## TiMnSb (space group P4/nmm)
r²SCAN results
formation energy: -0.4 eV/atom

## Mg-Pt compound MgPt$_{3}$ (space group Pm$\bar{3}$m)
revTPSS results
formation energy: -0.5 eV/atom
experiment: formation enthalpy -178 kJ/mol, or -0.4612 eV/atom (powder, 298 K, solution calorimetry in tin)

## Ru2VGa (space group Fm-3m)
GGA-PBEsol results
formation energy: -0.5 eV/atom

## Ir-Zn compound Ir$_{3}$Zn (space group R$\bar{3}$m)
GGA-PBEsol results
formation energy: 0.0 eV/atom

## BiAu$_{3}$(NO$_{2}$)$_{4}$(NO$_{3}$)$_{16}$ (space group P$\bar{1}$)
HSE06+D3 results
formation energy: -0.2 eV/atom

## Ca$_{5}$Nb$_{4}$O$_{15}$ (calcium niobium oxide) (space group P$\bar{3}$c1)
r²SCAN results
formation energy: -3.2 eV/atom

## AgSbBr$_{4}$ (space group P2/c)
r²SCAN+rVV10 results
formation energy: -0.6 eV/atom

## Ta-Nb-Co compound Ta$_{2}$Nb$_{5}$Co$_{6}$ (space group R$\bar{3}$m)
r²SCAN results
formation energy: -0.1 eV/atom